- Cd3TeSSe (Cm, monoclinic): HSE06@PBE calculated band gap 1.23 eV
- ordered GaTe0.5Se0.5 (P6_3mc, hexagonal), 2D slab, 3-layer stack: GLLB-SC (remark: doubtful) mean electron effective mass 0.16 electron masses
- ε-elemental iron (10-10) surface, 12.8 Å thick film: PBE (remark: doubtful) work function 4.82 eV [expt.: Fe (bcc, Im-3m): work function = 4.68 eV (He I UPS)]
- indium metal (001) surface (Im-3m, cubic), 7.6 Å thick film: revPBE density of states within about 0.2 eV of the Fermi level 0.409 states/eV per atom